Calculated properties

Ag4HgGe2S7 (Cc, No. 9), (11-1) surface plane | r2SCAN (remark: may be polar) | surface energy: 0.32 J/m²
full-Heusler Rh2MnPb | r2SCAN, for the best-conducting or the mean polarisation (remark: above a zero of ε1 at 1.16 eV that is too damped to count) | energy of the lowest plasmon for the best-conducting or the mean polarisation: 13.54 eV
BiSiTe3 (P-31m, No. 162) | r2SCAN+rVV10 (remark: without LO-TO splitting) | top optical phonon: 496 cm⁻¹
KPd2Se3 (R-3m), (0001) surface | r2SCAN | ionization potential: 3.73 eV
LiRhPb4 (I4/mcm, No. 140) | r2SCAN+rVV10 | bulk modulus: 57 GPa
smithite (AgAsS2) (C2/c) | r2SCAN | volume: 21.5 Å³ per atom [experimental value: volume = 20.81 Å³/atom (diffraction)]
Tb5As4S (I4/m), (310) surface | r2SCAN | surface energy: 0.74 J/m²
GdAsTe (Pnma) | HSE06 | computed least direct gap: 0.54 eV
LuAuS2 (P63/mmc), temperature: 300 | PBEsol | lattice thermal conductivity in its best direction at 300 K by the Boltzmann equation in PBEsol: 2.41 W/(m K) | mean lattice thermal conductivity with one isotope of each element at 300 K by the Boltzmann equation in PBEsol: 2.13 W/(m K) | share of the heat-carrying phonons' scattering that is by four-phonon collisions at 300 K by the Boltzmann equation in PBEsol: 18.2 % | free path beyond which half of the heat is carried at 300 K by the Boltzmann equation in PBEsol: 7.2 nm | lattice thermal conductivity along a at 300 K by the Boltzmann equation in PBEsol: 1.97 W/(m K) | lattice thermal conductivity along b at 300 K by the Boltzmann equation in PBEsol: 1.97 W/(m K)
As (arsenic) (Im-3m, No. 229) | r2SCAN | energy of formation: 0.61 eV per atom [experimental value: As (yellow): formation enthalpy = 14.6 kJ/mol, or 0.151 eV/atom (relative to gray arsenic)]
AgAl3As2Te2 (P-4m2, No. 115), carriers: electrons | HSE06 | least vertical distance from the electrons' band to the next, near its edge, in HSE06, up to 5 eV: 0.10 eV
CaCu2S2 (P-3m1, No. 164) | r2SCAN+rVV10 | energy of formation: -1.11 eV per atom